With optB86b-vdW, we obtain for Ta2W3C2N3 (space group Pm) a D(E) averaged from about 0.2 eV below to about 0.2 eV above E$_{F}$ of 0.192 states/eV per atom.
In experiments on Co (Fm-3m), the Young's modulus is 199.7 GPa (β (fcc), 298 K) and the C11 is 225 GPa (298 K). In experiments on Co (P63/mmc), the shear modulus is 76.5 GPa. Calculations on Co (space group Fm-3m) with r²SCAN yield a D(E) averaged from about 0.2 eV below to about 0.2 eV above E$_{F}$ of 0.642 states/eV per atom, an average v$_{F}$ of 5.473 10⁵ m/s, a spin polarization near E$_{F}$ of -59.95 %, a VRH shear modulus G of 105.8 GPa, a Hill-averaged Young's modulus of 271.7 GPa and an elastic constant C$_{11}$ of 282.6 GPa.